Calculations on YPtPO (P4/nmm) (on the lattice of LaPtPO) with GGA-PBEsol yield an average nearest-neighbour interatomic distance of 2.362 angstrom and a mean Y-site bond distance (CN = 4) of 2.313 angstrom.
Calculations on Ni₇Pb intermetallic (P6̄m2, #187) with SevenNet-0 (machine-learned potential) yield a lowest optical phonon frequency at Γ (imaginary shown as negative) of 77.53 cm⁻¹.
Calculations on Ta₇Cu₆ intermetallic (R3̄m, #166) with PET-OMat-S (machine-learned potential) yield a bulk modulus of 181 GPa.
With AM05, we obtain for rutile vanadium dioxide (+2.25% shear strain between [110] and [001]) a density of states within about 0.2 eV of the Fermi energy of 0.537 states/eV per atom, a spin polarization near EF of 83.99 % and a highest spin moment of any atom of 1.024 μB.
With SOGGA, we obtain for strontium tin nickel fluoride (SrSn₂NiF₈) (P2/m, #10) a conduction-band effective mass of 1.19 m₀.
Calculations on Ta₂MnRu intermetallic (P4/mmm, #123) with PET-OMat-S (machine-learned potential) yield a lowest optical phonon frequency at Γ (imaginary shown as negative) of 98.19 cm⁻¹.
Calculations on niobium tungsten selenide (Nb₃WSe₆) (R3, #146) with mBEEF (remark: doubtful: the average over energy may be far from the value at the Fermi level itself, and can even change the other way) yield a density of states within about 0.2 eV of the Fermi energy of 0.680 states/eV per atom.
With MS1, we obtain for Ba₂MnB₂O₆ (C2/m, #12) (spins alternating (110) planes) an atomic volume of 13 A^3/atom.
With SOGGA, we obtain for wurtzite HgSe (P63mc) an elastic stiffness constant C44 of 11.67 GPa, a Hill-averaged Poisson ratio of 0.379, a speed of sound (longitudinal, polycrystalline) of 2.966 km s⁻¹, a polycrystalline shear wave velocity of 1.308 km s⁻¹ and a Debye characteristic temperature from elastic data of 143.7 K. In experiments on HgSe (F-43m), the Poisson's ratio is 0.361 (isotropic average of measured elastic constants). In experiments on HgSe (zincblende, F-43m), the Debye temperature is 151 K (from elastic constants, low-temperature limit).
With GGA-PBEsol, we obtain for Fe₃Co₅Pd₂ intermetallic (P3m1, #156) a density of states within about 0.2 eV of the Fermi energy of 1.121 states/eV per atom, a spin polarization near EF of -63.63 % and a highest spin moment of any atom of 2.623 μB.
With HSE06+D3(BJ), we obtain for ScHI₂ (R3m, #160) (remark: doubtful: it includes the strain energy of another functional's geometry) an E_form of -1.4 eV atom⁻¹.
With r²SCAN, we obtain for magnesium indium manganese sulfide (Mg₂In₃MnS₈) (R3̄m, #166) an E_form of -1.0 eV atom⁻¹.
With vdW-DF2, we obtain for RuCo₈ intermetallic (I4/mmm, #139) a density of states within about 0.2 eV of the Fermi energy of 1.548 states/eV per atom, a spin polarization near EF of -35.54 % and a highest spin moment of any atom of 1.566 μB.
With GGA-PBEsol, we obtain for Ir2AgRu4 (Imm2) an atomic volume of 14 A^3/atom.
With r²SCAN, we obtain for yttrium tungsten selenide (Y₆WSe₁₂) (R3̄, #148) a ρ_calc of 5.462 g/cm^3, an average nearest-neighbour interatomic distance of 2.680 angstrom, an a-axis length of 12.25 angstrom, a unit-cell parameter c of 11.68 angstrom and a mean first-shell distance at the Se site of 2.788 angstrom.
Calculations on La₄FeCuCo₂Ge₈ (Cm, #8) (at 5 GPa) with DFT-LDA yield a density of states within about 0.4 eV of the Fermi energy of 0.570 states/eV per atom.
Calculations on Ti4N3 (Cmmm) with r²SCAN yield an E_form of -1.8 eV atom⁻¹.
Calculations on Pd₂TeSeO₆ (Cm, #8) with DFT-LDA yield a theoretical Eg^dir of 0.748 eV.
With r²SCAN, we obtain for Hf₅ScRh₄ intermetallic (P4/mmm, #123) an atomic volume of 18 A^3/atom.
With GGA-PBEsol, we obtain for Cu₂Ni₂TeO₆ (C2/m, #12) an atomic volume of 11 A^3/atom.
Calculations on SbGaS2Se (Cmc21) with rev-vdW-DF2 yield a strong-absorption onset (α = 10 μm⁻¹) of 1.962 eV, a power reflection coefficient at 589 nm of 37.92 %, a real refractive index (589 nm) of 4.104, an extinction coefficient k at 589 nm of 0.625, a real refractive index (193 nm) of 1.428 and an extinction coefficient k at 193 nm of 1.844.
Calculations on MnBiO4 (I41/amd) (spins up-down-up-down) with DFT-LDA yield a total magnetic moment per atom of 0.0 μ_B/atom.
Calculations on lanthanum palladium copper oxide (La₂PdCuO₆) (R3̄, #148) (+3% biaxial strain in the (0001) plane) with WC yield a density of states within about 0.2 eV of the Fermi energy of 0.539 states/eV per atom.
With r²SCAN, we obtain for MgZrCo₂ intermetallic (Fm3̄m, #225) a bulk modulus of 144 GPa.